Relaxed structures from a DFT study of interstitial Pd in La2O3 (Ia-3)

They can include metastable forms and reference structures, such as a clean host or a free molecule. Learned potentials proposed many of the starting structures, and made any amorphous part.

A periodic cell (La32O48Pd, charge +3, net moment 1 μB), relaxed in HSE06:
81
Lattice="0 0 -11.3787 0 11.3787 0 11.3787 0 0" pbc="T T T"
La 2.851 3.173 -11.373
La 5.694 11.375 -11.377
O 7.25 4.265 -10.25
O 4.116 1.476 -10.224
O 1.565 7.147 -10.201
O 9.719 9.944 -10.135
O 10.199 1.612 -9.928
O 1.169 4.096 -9.911
O 4.479 9.777 -9.941
O 7.136 1.209 -9.789
O 4.232 4.564 -9.817
O 7.154 7.583 -9.753
O 1.479 10.285 -9.84
O 9.78 7.173 -9.473
La 5.656 2.858 -8.877
La 0.208 8.575 -8.832
La 3.178 0.033 -8.552
La 8.846 0.17 -8.572
La 8.221 5.517 -8.495
La 2.51 5.654 -8.515
Pd 8.534 8.533 -8.533
La 0.033 2.829 -8.19
La 5.481 8.49 -8.235
O 7.287 9.893 -7.593
O 1.457 1.123 -7.25
O 9.931 4.478 -7.278
O 9.914 9.482 -7.314
O 4.519 1.591 -7.156
O 4.209 6.781 -7.227
O 6.869 4.075 -7.139
O 1.21 7.289 -7.125
O 7.348 7.122 -6.932
O 4.124 9.919 -6.866
O 9.817 1.422 -6.816
O 1.573 4.211 -6.842
La 5.621 0.039 -5.656
La 2.837 2.513 -5.693
La 8.55 3.156 -5.652
La 5.681 5.646 -5.664
La 11.373 5.69 -5.69
La 0.032 0.032 -5.628
La 2.857 8.186 -5.642
La 8.486 8.778 -5.51
O 7.241 1.456 -4.557
O 4.119 4.215 -4.526
O 9.784 7.125 -4.468
O 1.574 9.911 -4.526
O 6.793 9.825 -4.257
O 1.127 1.546 -4.241
O 10.224 4.108 -4.213
O 4.552 7.242 -4.215
O 4.231 1.129 -4.147
O 7.159 4.507 -4.085
O 1.471 6.845 -4.106
O 9.908 10.185 -4.14
La 5.69 2.839 -3.178
La 0.025 8.52 -3.171
La 8.193 0.037 -2.866
La 3.18 5.693 -2.852
La 8.874 5.649 -2.822
La 2.508 11.373 -2.837
La 11.377 2.848 -2.51
La 5.663 8.546 -2.517
O 9.908 1.18 -1.604
O 4.217 10.221 -1.582
O 6.843 1.579 -1.475
O 1.458 4.559 -1.541
O 7.159 6.881 -1.548
O 1.137 9.824 -1.473
O 4.561 4.142 -1.447
O 10.274 7.24 -1.43
O 1.569 1.471 -1.162
O 4.114 7.154 -1.162
O 7.283 9.941 -1.22
O 9.826 4.231 -1.131
La 8.581 8.288 -0.178
La 5.657 5.655 -0.06
La 0.007 0.041 -0.024
La 8.518 2.531 -0.036
La 0.067 5.647 -0.032
La 2.833 8.88 -0.046

A periodic cell (La32O48Pd, charge +2), relaxed in HSE06:
81
Lattice="0 0 -11.3787 0 11.3787 0 11.3787 0 0" pbc="T T T"
La 2.864 3.19 -11.37
La 5.698 11.369 -11.377
O 9.89 10.064 -10.381
O 4.121 1.477 -10.224
O 7.277 4.279 -10.207
O 1.563 7.149 -10.223
O 10.213 1.658 -9.943
O 1.162 4.098 -9.908
O 4.507 9.768 -9.922
O 1.53 10.29 -9.85
O 7.153 1.188 -9.801
O 4.245 4.572 -9.795
O 7.129 7.542 -9.709
O 9.782 7.185 -9.511
La 5.678 2.852 -8.878
La 0.187 8.604 -8.884
La 8.897 0.111 -8.66
La 3.194 0.024 -8.548
La 2.494 5.663 -8.519
Pd 8.534 8.533 -8.533
La 8.17 5.576 -8.408
La 0.01 2.836 -8.188
La 5.502 8.462 -8.182
O 7.285 9.881 -7.556
O 9.939 9.525 -7.357
O 1.443 1.115 -7.273
O 9.913 4.499 -7.265
O 4.527 1.589 -7.159
O 4.158 6.776 -7.217
O 6.855 4.029 -7.123
O 1.181 7.298 -7.145
O 9.79 1.408 -6.86
O 1.567 4.21 -6.842
O 4.125 9.916 -6.844
O 7.176 7.001 -6.685
La -0.001 0.009 -5.659
La 5.654 0.031 -5.674
La 2.824 2.497 -5.697
La 11.37 5.697 -5.69
La 8.538 3.14 -5.65
La 5.633 5.615 -5.642
La 2.834 8.179 -5.645
La 8.455 8.742 -5.558
O 1.547 9.906 -4.552
O 7.25 1.444 -4.54
O 9.791 7.125 -4.474
O 4.038 4.161 -4.443
O 1.108 1.534 -4.272
O 6.804 9.816 -4.26
O 4.239 1.102 -4.169
O 10.219 4.111 -4.224
O 4.512 7.239 -4.188
O 7.14 4.468 -4.051
O 1.457 6.848 -4.099
O 9.896 10.18 -4.15
La 5.672 2.819 -3.156
La 0.009 8.529 -3.171
La 8.208 0.026 -2.862
La 2.517 11.366 -2.868
La 3.171 5.7 -2.821
La 8.859 5.661 -2.826
La 0.016 2.868 -2.532
La 5.679 8.537 -2.516
O 9.927 1.22 -1.637
O 4.231 10.218 -1.589
O 6.848 1.576 -1.464
O 1.449 4.585 -1.519
O 7.171 6.885 -1.538
O 1.177 9.827 -1.5
O 4.58 4.153 -1.416
O 10.264 7.25 -1.428
O 1.651 1.525 -1.244
O 7.276 9.941 -1.214
O 9.816 4.243 -1.148
O 4.141 7.16 -1.136
La 8.612 8.324 -0.13
La 0.055 0.072 -0.046
La 8.53 2.546 -0.038
La 0.034 5.655 -0.014
La 5.689 5.678 -0.029
La 2.854 8.886 -0.043

A periodic cell (La32O48Pd, charge +1, net moment 1 μB), relaxed in HSE06:
81
Lattice="0 0 -11.3787 0 11.3787 0 11.3787 0 0" pbc="T T T"
La 2.858 3.197 -11.376
La 0.002 5.68 -11.363
La 5.702 5.706 -11.376
La 5.695 11.373 -11.375
O 9.874 10.015 -10.338
O 4.112 1.473 -10.224
O 7.275 4.247 -10.215
O 1.588 7.153 -10.224
O 10.213 1.637 -9.929
O 1.16 4.105 -9.905
O 4.517 9.781 -9.917
O 7.155 1.18 -9.802
O 4.241 4.558 -9.791
O 6.981 7.379 -9.819
O 1.512 10.262 -9.834
O 9.87 7.015 -9.679
La 5.678 2.844 -8.879
La 0.132 8.575 -8.888
La 8.887 0.091 -8.603
La 3.187 0.014 -8.543
La 8.181 5.596 -8.463
La 2.502 5.673 -8.523
Pd 8.534 8.533 -8.533
La 0.01 2.842 -8.188
La 5.557 8.491 -8.178
O 7.198 10.051 -7.388
O 1.448 1.129 -7.276
O 9.913 4.507 -7.264
O 4.528 1.582 -7.162
O 4.177 6.803 -7.233
O 1.172 7.284 -7.15
O 10.086 9.687 -7.247
O 6.854 4.051 -7.139
O 9.792 1.441 -6.851
O 1.576 4.214 -6.843
O 4.101 9.913 -6.843
O 7.193 7.051 -6.728
La 5.687 0.007 -5.704
La 2.831 2.49 -5.691
La 8.535 3.154 -5.659
La 5.654 5.641 -5.659
La 11.372 5.694 -5.691
La 2.832 8.185 -5.659
La 11.365 11.359 -5.691
La 8.488 8.799 -5.586
O 7.26 1.447 -4.536
O 4.058 4.182 -4.473
O 9.797 7.135 -4.494
O 1.554 9.903 -4.543
O 1.124 1.545 -4.259
O 4.237 1.115 -4.153
O 10.219 4.11 -4.222
O 4.515 7.25 -4.203
O 6.822 9.814 -4.237
O 7.141 4.484 -4.071
O 1.459 6.844 -4.102
O 9.903 10.193 -4.119
La 5.67 2.826 -3.166
La 0.009 8.527 -3.168
La 2.513 11.373 -2.867
La 8.205 0.018 -2.85
La 3.176 5.692 -2.82
La 8.863 5.669 -2.838
La 0.018 2.862 -2.522
La 5.679 8.539 -2.52
O 9.926 1.203 -1.617
O 7.164 6.873 -1.569
O 4.23 10.221 -1.586
O 6.848 1.577 -1.466
O 1.452 4.571 -1.535
O 10.245 7.252 -1.451
O 1.173 9.815 -1.486
O 4.564 4.142 -1.429
O 1.63 1.506 -1.216
O 9.807 4.24 -1.151
O 7.27 9.931 -1.194
O 4.135 7.162 -1.145
La 8.579 8.267 -0.102
La 0.034 0.046 -0.029
La 8.531 2.534 -0.029
La 2.856 8.881 -0.03

A periodic cell (La32O48Pd), relaxed in HSE06:
81
Lattice="0 0 -11.3787 0 11.3787 0 11.3787 0 0" pbc="T T T"
La 2.82 3.159 -11.366
O 4.155 1.472 -10.244
O 7.255 4.227 -10.223
O 1.567 7.114 -10.229
O 9.728 9.891 -10.246
O 1.375 10.048 -9.959
O 10.17 1.612 -9.939
O 1.146 4.113 -9.913
O 6.825 7.26 -9.918
O 4.538 9.796 -9.914
O 7.141 1.158 -9.804
O 4.216 4.522 -9.797
O 9.881 6.809 -9.813
La 5.706 2.863 -8.883
La 11.324 8.454 -8.868
La 3.415 -0.001 -8.535
La 8.867 0.001 -8.534
La 2.505 5.689 -8.535
La 8.17 5.69 -8.535
Pd 0.744 11.376 -8.531
La 11.323 2.924 -8.203
La 5.706 8.517 -8.187
O 9.881 4.57 -7.257
O 4.216 6.857 -7.273
O 7.142 10.221 -7.266
O 4.535 1.583 -7.157
O 6.824 4.12 -7.153
O 1.145 7.266 -7.157
O 1.374 1.332 -7.108
O 10.17 9.77 -7.132
O 9.727 1.49 -6.825
O 1.568 4.264 -6.841
O 7.256 7.154 -6.847
O 4.156 9.906 -6.825
La 5.708 0.006 -5.663
La 2.819 2.534 -5.662
La 8.507 3.192 -5.681
La 5.664 5.697 -5.683
La 11.369 5.699 -5.678
La 2.819 8.221 -5.703
La 8.52 8.862 -5.685
La 11.315 0.027 -5.612
O 7.26 1.473 -4.511
O 4.09 4.238 -4.521
O 9.779 7.15 -4.525
O 1.557 9.931 -4.537
O 1.157 1.594 -4.177
O 10.205 4.108 -4.224
O 4.502 7.282 -4.235
O 6.834 9.801 -4.224
O 4.221 1.173 -4.103
O 7.125 4.54 -4.098
O 1.453 6.858 -4.107
O 9.889 10.211 -4.078
La 5.672 2.853 -3.169
La 11.366 8.527 -3.181
La 2.502 0.001 -2.845
La 8.18 0 -2.845
La 3.16 5.69 -2.846
La 8.851 5.69 -2.846
La 11.366 2.853 -2.509
La 5.672 8.525 -2.524
O 9.889 1.168 -1.613
O 1.453 4.522 -1.584
O 7.125 6.84 -1.592
O 4.221 10.205 -1.588
O 6.834 1.58 -1.468
O 4.503 4.099 -1.458
O 10.204 7.269 -1.468
O 1.158 9.785 -1.512
O 1.558 1.449 -1.153
O 9.777 4.229 -1.167
O 4.09 7.142 -1.172
O 7.259 9.906 -1.18
La 11.316 11.353 -0.078
La 8.52 2.517 -0.004
La 5.663 5.683 -0.008
La 11.368 5.679 -0.013
La 8.508 8.188 -0.011
La 2.819 8.846 -0.028
La 5.708 11.375 -0.029

A periodic cell (La32O48Pd, charge -1, net moment 1 μB), relaxed in HSE06:
81
Lattice="0 0 -11.3787 0 11.3787 0 11.3787 0 0" pbc="T T T"
La 2.798 3.134 -11.339
O 4.213 1.492 -10.288
O 7.245 4.242 -10.224
O 1.574 7.118 -10.23
O 9.722 9.911 -10.232
O 1.337 10.021 -9.987
O 10.064 1.665 -9.947
O 1.128 4.148 -9.917
O 6.828 7.262 -9.917
O 4.551 9.781 -9.923
O 7.12 1.153 -9.803
O 4.209 4.526 -9.794
O 9.875 6.811 -9.812
La 5.71 2.872 -8.894
La 11.331 8.494 -8.83
Pd 0.925 0.001 -8.535
La 3.507 0 -8.535
La 8.852 -0.001 -8.536
La 2.492 5.689 -8.534
La 8.18 5.691 -8.534
La 11.333 2.884 -8.24
La 5.713 8.508 -8.177
O 9.875 4.566 -7.258
O 4.209 6.855 -7.277
O 7.12 10.228 -7.265
O 6.829 4.115 -7.153
O 1.129 7.233 -7.153
O 1.338 1.358 -7.082
O 4.551 1.597 -7.147
O 10.064 9.715 -7.123
O 9.721 1.469 -6.839
O 1.573 4.262 -6.839
O 7.244 7.138 -6.844
O 4.213 9.886 -6.783
La 2.805 2.531 -5.661
La 8.518 3.185 -5.689
La 5.65 5.69 -5.685
La 11.366 5.688 -5.684
La 2.798 8.247 -5.729
La 8.505 8.845 -5.67
La 11.34 11.35 -5.672
La 5.718 0.002 -5.644
O 7.274 1.476 -4.506
O 4.082 4.238 -4.516
O 9.774 7.135 -4.516
O 1.56 9.915 -4.502
O 1.161 1.586 -4.183
O 10.198 4.103 -4.227
O 4.511 7.281 -4.237
O 6.83 9.808 -4.205
O 4.224 1.179 -4.098
O 7.121 4.542 -4.101
O 1.45 6.852 -4.107
O 9.89 10.185 -4.077
La 5.669 2.854 -3.168
La 11.368 8.529 -3.169
La 2.494 -0.001 -2.846
La 8.208 0.001 -2.846
La 3.155 5.691 -2.844
La 8.849 5.689 -2.845
La 11.366 2.85 -2.521
La 5.669 8.524 -2.523
O 9.889 1.194 -1.615
O 1.45 4.527 -1.586
O 7.122 6.839 -1.59
O 4.225 10.2 -1.592
O 6.829 1.57 -1.486
O 4.51 4.098 -1.456
O 10.196 7.276 -1.464
O 1.161 9.793 -1.507
O 1.562 1.465 -1.19
O 9.776 4.245 -1.173
O 4.083 7.143 -1.174
O 7.275 9.903 -1.187
La 11.34 0.03 -0.02
La 8.504 2.535 -0.021
La 5.651 5.688 -0.008
La 11.368 5.693 -0.008
La 8.518 8.195 0
La 2.803 8.849 -0.031
La 5.72 11.376 -0.046

A periodic cell (La32O48Pd, charge -2), relaxed in HSE06 with forces of up to 0.11 eV/Å left:
81
Lattice="0 0 -11.3787 0 11.3787 0 11.3787 0 0" pbc="T T T"
La 8.51 2.51 -11.363
La 8.541 8.149 -11.351
La 5.657 5.654 -11.344
O 1.561 7.129 -10.271
O 4.092 1.475 -10.21
O 7.241 4.174 -10.167
O 9.769 9.891 -10.216
O 10.185 1.534 -9.928
O 1.114 4.072 -9.945
O 6.815 7.259 -9.913
O 4.513 9.792 -9.944
O 4.183 4.47 -9.762
O 9.892 6.825 -9.826
O 1.439 10.211 -9.838
O 7.12 1.154 -9.748
La 11.335 8.527 -8.915
La 5.66 2.823 -8.82
La 3.121 0.021 -8.585
La 2.467 5.647 -8.575
La 8.177 5.663 -8.547
La 8.802 11.306 -8.506
La 11.321 2.797 -8.232
La 5.645 8.518 -8.236
O 1.405 1.147 -7.286
O 9.859 4.448 -7.316
O 0.997 7.134 -7.285
O 4.149 6.899 -7.244
O 10.209 9.777 -7.187
O 7.065 10.174 -7.226
O 4.465 1.577 -7.14
O 6.798 4.155 -7.111
O 7.255 7.144 -7.018
O 4.003 9.934 -6.977
O 9.702 1.427 -6.895
O 1.559 4.169 -6.917
La 2.587 8.342 -6.021
La 2.794 2.52 -5.702
La 8.455 3.12 -5.705
La 11.345 5.61 -5.709
La 11.247 11.368 -5.692
La 5.822 5.79 -5.598
La 5.574 11.288 -5.623
La 8.361 8.715 -5.545
O 1.398 9.931 -4.672
O 7.189 1.439 -4.559
O 9.902 7.134 -4.609
O 4.071 4.315 -4.493
O 10.13 4.048 -4.26
O 1.102 1.605 -4.243
O 1.382 6.686 -4.172
O 7.052 7.166 -4.166
O 4.137 1.195 -4.123
O 7.117 4.337 -4.101
O 6.858 9.973 -4.148
O 9.853 10.181 -4.073
Pd 3.558 8.444 -3.527
La 5.628 2.818 -3.181
La 0.002 8.478 -3.237
La 8.703 5.772 -2.988
La 8.188 0.046 -2.859
La 2.476 11.344 -2.888
La 3.075 5.633 -2.804
La 11.31 2.855 -2.524
La 6.029 8.447 -2.522
O 9.902 1.182 -1.585
O 1.424 4.514 -1.589
O 6.836 1.609 -1.453
O 10.199 7.274 -1.503
O 1.111 9.797 -1.502
O 4.141 10.41 -1.456
O 4.46 4.061 -1.448
O 7.233 6.694 -1.361
O 1.538 1.455 -1.166
O 9.769 4.195 -1.136
O 4.149 7.08 -1.083
O 7.336 9.93 -1.127
La 2.873 8.865 -0.076
La 2.808 3.13 -0.004
La 11.318 5.673 -0.048
La 5.67 11.374 -0.006
La 11.344 11.353 -0.036

A periodic cell (La32O48Pd, charge -3, net moment 1 μB), relaxed in HSE06 with forces of up to 0.13 eV/Å left:
81
Lattice="0 0 -11.3787 0 11.3787 0 11.3787 0 0" pbc="T T T"
La 8.508 2.52 -11.37
La 2.806 3.119 -11.375
La 5.662 11.375 -11.362
La 5.663 5.648 -11.335
La 8.556 8.152 -11.329
O 1.571 7.146 -10.275
O 4.079 1.469 -10.2
O 7.243 4.172 -10.158
O 9.774 9.909 -10.214
O 1.11 4.078 -9.953
O 10.175 1.552 -9.938
O 6.826 7.253 -9.908
O 4.506 9.768 -9.939
O 1.446 10.255 -9.944
O 4.183 4.462 -9.761
O 9.898 6.812 -9.815
O 7.112 1.167 -9.741
La 0.005 8.59 -8.878
La 5.64 2.81 -8.807
La 2.458 5.648 -8.58
La 8.185 5.663 -8.541
La 3.073 11.341 -8.542
La 8.787 11.306 -8.505
La 11.32 2.807 -8.236
La 5.652 8.521 -8.23
O 1.418 1.223 -7.308
O 9.85 4.439 -7.305
O 4.142 6.895 -7.279
O 0.976 7.086 -7.295
O 10.089 9.739 -7.189
O 7.06 10.188 -7.226
O 4.468 1.569 -7.123
O 6.793 4.146 -7.099
O 7.249 7.134 -7.011
O 4.083 9.924 -6.96
O 9.721 1.414 -6.905
O 1.562 4.181 -6.912
La 2.571 8.362 -6.076
La 11.329 11.284 -5.784
La 2.797 2.53 -5.705
La 8.466 3.102 -5.701
La 11.346 5.608 -5.709
La 5.81 5.796 -5.592
La 8.366 8.726 -5.554
La 5.566 11.277 -5.614
O 7.194 1.437 -4.551
O 9.894 7.129 -4.608
O 1.407 9.93 -4.576
O 4.074 4.322 -4.484
O 1.118 1.605 -4.264
O 10.124 4.048 -4.257
O 7.04 7.159 -4.155
O 4.143 1.207 -4.115
O 7.119 4.335 -4.102
O 1.368 6.665 -4.149
O 6.86 9.972 -4.135
O 9.856 10.162 -4.09
Pd 3.549 8.428 -3.59
La 5.633 2.814 -3.176
La 0.006 8.477 -3.231
La 8.702 5.775 -2.984
La 8.206 0.041 -2.87
La 2.476 11.336 -2.892
La 3.084 5.649 -2.795
La 11.316 2.853 -2.542
La 6.013 8.447 -2.513
O 9.896 1.2 -1.602
O 1.429 4.517 -1.59
O 10.193 7.277 -1.492
O 1.094 9.803 -1.512
O 6.835 1.607 -1.449
O 4.464 4.054 -1.441
O 4.143 10.447 -1.429
O 7.239 6.694 -1.349
O 1.529 1.47 -1.18
O 9.772 4.204 -1.137
O 4.166 7.077 -1.065
O 7.344 9.93 -1.12
La 2.864 8.878 -0.097
La 11.338 11.36 -0.053
La 11.321 5.688 -0.037

A periodic cell (La32O48Pd, charge -4), relaxed in HSE06 with forces of up to 0.12 eV/Å left:
81
Lattice="0 0 -11.3787 0 11.3787 0 11.3787 0 0" pbc="T T T"
La 8.511 2.538 -11.375
La 5.646 11.359 -11.36
La 5.669 5.641 -11.328
La 8.552 8.153 -11.325
O 4.075 1.46 -10.195
O 1.599 7.163 -10.195
O 9.762 9.917 -10.201
O 7.253 4.166 -10.145
O 1.128 4.09 -9.967
O 10.158 1.566 -9.932
O 6.836 7.245 -9.895
O 4.518 9.757 -9.937
O 1.434 10.249 -9.949
O 9.914 6.828 -9.831
O 7.107 1.163 -9.74
O 4.19 4.45 -9.75
La 0.007 8.588 -8.871
La 5.64 2.802 -8.801
La 2.461 5.644 -8.575
La 3.07 11.316 -8.553
La 8.202 5.667 -8.548
La 8.778 11.306 -8.499
La 11.324 2.808 -8.251
La 5.651 8.518 -8.228
O 1.418 1.218 -7.32
O 9.843 4.424 -7.319
O 4.152 6.884 -7.272
O 0.962 7.079 -7.296
O 10.08 9.736 -7.18
O 7.054 10.189 -7.215
O 4.469 1.56 -7.119
O 6.793 4.143 -7.1
O 7.268 7.131 -7.006
O 4.078 9.914 -6.963
O 9.72 1.41 -6.904
O 1.554 4.167 -6.921
La 2.565 8.335 -6.061
La 11.325 11.27 -5.771
La 2.799 2.534 -5.707
La 8.459 3.094 -5.703
La 11.336 5.6 -5.724
La 5.807 5.794 -5.587
La 5.552 11.257 -5.599
La 8.385 8.725 -5.532
O 7.184 1.434 -4.553
O 9.91 7.12 -4.594
O 1.412 9.922 -4.577
O 4.077 4.331 -4.498
O 1.115 1.605 -4.273
O 10.115 4.036 -4.266
O 1.416 6.646 -4.275
O 4.137 1.215 -4.114
O 7.117 4.331 -4.103
O 7.044 7.155 -4.149
O 6.867 9.969 -4.127
O 9.855 10.181 -4.089
Pd 3.556 8.475 -3.581
La 5.616 2.83 -3.176
La 0.083 8.418 -3.185
La 8.704 5.774 -2.977
La 8.206 0.039 -2.868
La 2.458 11.348 -2.888
La 3.041 5.709 -2.753
La 11.31 2.85 -2.543
La 6.014 8.432 -2.499
O 9.881 1.211 -1.593
O 1.44 4.448 -1.615
O 10.118 7.3 -1.509
O 1.04 9.896 -1.524
O 6.828 1.619 -1.446
O 4.463 4.063 -1.43
O 4.123 10.457 -1.43
O 7.239 6.675 -1.342
O 1.522 1.475 -1.172
O 9.784 4.22 -1.157
O 7.335 9.935 -1.115
O 4.257 7.103 -1.044
La 2.807 8.828 -0.164
La 0.018 5.763 -0.112
La 2.805 3.114 0
La 11.329 11.371 -0.046

A periodic cell (La32O48Pd, charge +4), relaxed in DD-RSH-CAM:
81
Lattice="0 0 -11.3787 0 11.3787 0 11.3787 0 0" pbc="T T T"
La 2.857 3.17 -11.367
La 5.695 11.371 -11.373
O 7.238 4.26 -10.281
O 4.118 1.473 -10.217
O 1.552 7.142 -10.185
O 10.185 1.551 -9.925
O 1.176 4.088 -9.915
O 4.453 9.78 -9.939
O 9.409 9.759 -9.88
O 7.128 1.234 -9.781
O 4.226 4.554 -9.835
O 7.187 7.657 -9.759
O 1.428 10.281 -9.828
O 9.76 7.187 -9.408
La 5.647 2.868 -8.878
La 0.22 8.546 -8.8
La 3.169 0.041 -8.546
La 8.8 0.219 -8.519
La 8.267 5.468 -8.548
La 2.518 5.646 -8.52
Pd 8.533 8.533 -8.533
La 5.469 8.519 -8.267
La 0.041 2.82 -8.188
O 7.307 9.879 -7.658
O 9.939 4.453 -7.286
O 9.88 9.409 -7.307
O 1.461 1.133 -7.232
O 4.512 1.599 -7.151
O 4.261 6.785 -7.239
O 7.659 7.306 -7.187
O 6.882 4.136 -7.141
O 1.236 7.286 -7.127
O 4.136 9.924 -6.882
O 9.829 1.426 -6.785
O 1.572 4.214 -6.85
La 2.832 2.516 -5.699
La 11.374 5.694 -5.694
La 5.597 0.049 -5.631
La 0.05 0.056 -5.596
La 8.547 3.168 -5.647
La 5.631 5.598 -5.639
La 2.869 8.187 -5.645
La 8.52 8.8 -5.469
O 7.232 1.462 -4.555
O 4.139 4.226 -4.546
O 9.781 7.127 -4.453
O 1.6 9.914 -4.513
O 6.786 9.827 -4.261
O 1.142 1.549 -4.228
O 10.217 4.116 -4.215
O 4.555 7.232 -4.225
O 4.228 1.142 -4.138
O 7.152 4.513 -4.089
O 1.474 6.849 -4.116
O 9.925 10.183 -4.135
La 5.701 2.831 -3.171
La 0.042 8.52 -3.17
La 8.188 0.042 -2.869
La 3.172 5.698 -2.857
La 8.879 5.646 -2.819
La 2.517 11.367 -2.833
La 11.367 2.855 -2.516
La 5.646 8.547 -2.517
O 9.915 1.175 -1.599
O 7.142 6.882 -1.553
O 4.214 10.217 -1.572
O 6.85 1.571 -1.472
O 4.546 4.138 -1.46
O 1.461 4.545 -1.55
O 1.134 9.834 -1.462
O 10.281 7.238 -1.427
O 4.088 7.151 -1.176
O 7.287 9.939 -1.235
O 1.551 1.46 -1.142
O 9.835 4.226 -1.134
La 8.547 8.266 -0.219
La 0.058 0.091 -0.05
La 0.091 5.637 -0.057
La 5.638 5.631 -0.091
La 8.521 2.519 -0.041
La 2.821 8.878 -0.043

A periodic cell (La32O48Pd, charge +3, net moment 1 μB), relaxed in DD-RSH-CAM:
81
Lattice="0 0 -11.3787 0 11.3787 0 11.3787 0 0" pbc="T T T"
La 2.851 3.169 -11.369
La 5.696 11.374 -11.375
O 4.121 1.472 -10.219
O 7.248 4.266 -10.247
O 1.56 7.143 -10.2
O 9.702 9.933 -10.127
O 10.197 1.607 -9.931
O 1.174 4.096 -9.915
O 4.475 9.78 -9.936
O 7.143 1.212 -9.79
O 4.232 4.555 -9.822
O 1.474 10.279 -9.837
O 7.164 7.61 -9.74
O 9.765 7.183 -9.448
La 5.659 2.856 -8.878
La 0.202 8.566 -8.836
La 8.852 0.165 -8.576
La 3.179 0.034 -8.548
La 8.214 5.522 -8.491
La 2.51 5.654 -8.519
Pd 8.534 8.533 -8.533
La 0.029 2.831 -8.189
La 5.487 8.5 -8.231
O 7.302 9.882 -7.618
O 9.924 4.475 -7.276
O 9.903 9.455 -7.327
O 1.456 1.132 -7.244
O 4.515 1.591 -7.152
O 4.215 6.787 -7.23
O 6.87 4.08 -7.136
O 1.213 7.286 -7.13
O 7.365 7.133 -6.94
O 4.128 9.923 -6.866
O 9.819 1.421 -6.82
O 1.568 4.215 -6.848
La 2.837 2.519 -5.697
La 5.68 5.646 -5.667
La 11.371 5.692 -5.692
La 0.034 0.045 -5.616
La 5.609 0.042 -5.64
La 8.546 3.158 -5.65
La 2.854 8.183 -5.646
La 8.492 8.785 -5.515
O 7.236 1.457 -4.548
O 4.125 4.219 -4.527
O 9.786 7.131 -4.465
O 1.577 9.915 -4.52
O 6.796 9.823 -4.259
O 1.133 1.545 -4.239
O 10.22 4.111 -4.214
O 4.547 7.24 -4.219
O 4.229 1.135 -4.145
O 7.16 4.507 -4.086
O 1.47 6.849 -4.111
O 9.912 10.184 -4.142
La 5.693 2.842 -3.182
La 0.028 8.524 -3.175
La 8.189 0.034 -2.865
La 3.183 5.696 -2.86
La 8.878 5.654 -2.823
La 2.506 11.37 -2.828
La 11.374 2.844 -2.506
La 5.66 8.542 -2.513
O 9.908 1.18 -1.602
O 4.219 10.217 -1.577
O 6.847 1.576 -1.474
O 1.46 4.552 -1.543
O 7.155 6.882 -1.546
O 1.142 9.825 -1.469
O 4.555 4.142 -1.449
O 10.271 7.242 -1.429
O 1.563 1.468 -1.161
O 4.112 7.151 -1.168
O 7.282 9.934 -1.223
O 9.831 4.23 -1.14
La 8.575 8.281 -0.173
La 5.654 5.642 -0.072
La 0.008 0.041 -0.021
La 8.521 2.529 -0.038
La 0.08 5.644 -0.048
La 2.835 8.882 -0.042

A periodic cell (La32O48Pd, charge +2), relaxed in DD-RSH-CAM:
81
Lattice="0 0 -11.3787 0 11.3787 0 11.3787 0 0" pbc="T T T"
La 2.862 3.186 -11.368
La 5.702 11.37 -11.375
O 9.885 10.061 -10.378
O 4.125 1.474 -10.22
O 7.273 4.276 -10.204
O 1.563 7.146 -10.222
O 10.21 1.653 -9.942
O 1.165 4.099 -9.911
O 4.504 9.772 -9.921
O 7.16 1.19 -9.802
O 4.244 4.563 -9.799
O 1.528 10.283 -9.849
O 7.134 7.555 -9.692
O 9.773 7.199 -9.499
La 5.679 2.85 -8.88
La 0.186 8.593 -8.887
La 8.902 0.107 -8.657
La 3.196 0.023 -8.546
La 2.493 5.664 -8.521
Pd 8.534 8.533 -8.533
La 8.164 5.58 -8.411
La 0.009 2.838 -8.187
La 5.503 8.473 -8.179
O 7.294 9.867 -7.567
O 9.934 9.511 -7.374
O 1.444 1.124 -7.268
O 9.906 4.497 -7.265
O 4.523 1.588 -7.155
O 4.161 6.782 -7.218
O 6.857 4.034 -7.124
O 1.185 7.294 -7.145
O 9.794 1.41 -6.863
O 1.564 4.213 -6.847
O 4.126 9.92 -6.845
O 7.182 7.004 -6.689
La 0.004 0.02 -5.651
La 5.64 0.032 -5.661
La 2.826 2.501 -5.7
La 11.366 5.696 -5.692
La 8.533 3.144 -5.648
La 5.64 5.624 -5.646
La 2.832 8.178 -5.646
La 8.461 8.753 -5.566
O 7.245 1.444 -4.533
O 9.791 7.131 -4.474
O 1.548 9.909 -4.545
O 4.045 4.167 -4.447
O 1.114 1.533 -4.272
O 6.809 9.814 -4.26
O 4.238 1.108 -4.166
O 10.216 4.112 -4.223
O 4.508 7.237 -4.191
O 9.899 10.18 -4.152
O 7.141 4.469 -4.053
O 1.455 6.851 -4.105
La 5.674 2.826 -3.161
La 0.01 8.531 -3.177
La 8.203 0.022 -2.859
La 2.515 11.366 -2.859
La 3.174 5.699 -2.829
La 8.864 5.665 -2.828
La 0.014 2.861 -2.526
La 5.678 8.535 -2.511
O 9.926 1.218 -1.635
O 4.233 10.215 -1.583
O 6.851 1.575 -1.465
O 1.45 4.58 -1.522
O 7.168 6.886 -1.536
O 1.181 9.828 -1.497
O 4.575 4.154 -1.416
O 10.258 7.252 -1.428
O 1.643 1.52 -1.241
O 9.823 4.242 -1.155
O 7.276 9.934 -1.213
O 4.141 7.156 -1.143
La 8.607 8.312 -0.122
La 0.048 0.063 -0.042
La 8.534 2.542 -0.04
La 0.048 5.655 -0.027
La 5.684 5.667 -0.037
La 2.857 8.888 -0.042
